Compound & Space group & Case & Functional & Result & experimental value \\
\hline
AuSb & Fm-3m & - & r²SCAN & formation energy -0.02 eV/atom & - \\
Ag2BeSnSe4 & I-42m & - & r2SCAN+rVV10 & volume 24.1 Å³/atom & - \\
BaSn3S4 & Pm & - & r2SCAN+rVV10 & volume 26.4 Å³/atom & - \\
orthorhombic cupric telluride & - & - & r2SCAN+rVV10 & magnetic moment 0.00 μB/atom & - \\
ScAl3N4 & Amm2 & - & r²SCAN & formation energy -1.57 eV/atom & - \\
TiAsTe & Immm & - & r²SCAN & volume 20.4 Å³/atom & volume 20.00 Å³/atom (153 K, diffraction) \\
indium orthovanadate (InVO4) & Cmcm & (112) facet & r²SCAN & surface energy 0.81 J/m2 & - \\
Ga2GeO5 & Pnnm & - & HSE06 & magnetic moment 0.00 μB/atom & - \\
B5H9 & I4mm & - & HSE06 & calculated least direct gap 7.13 eV & - \\
RbAlP(0001) surface & P-3m1 & - & r²SCAN & surface energy 0.17 J/m2 & - \\
PtCu2 & P-3m1 & - & r²SCAN & magnetic moment 0.00 μB/atom & - \\
Rh4Si3As & Pm & - & r2SCAN+rVV10 & calculated band gap 0.00 eV & - \\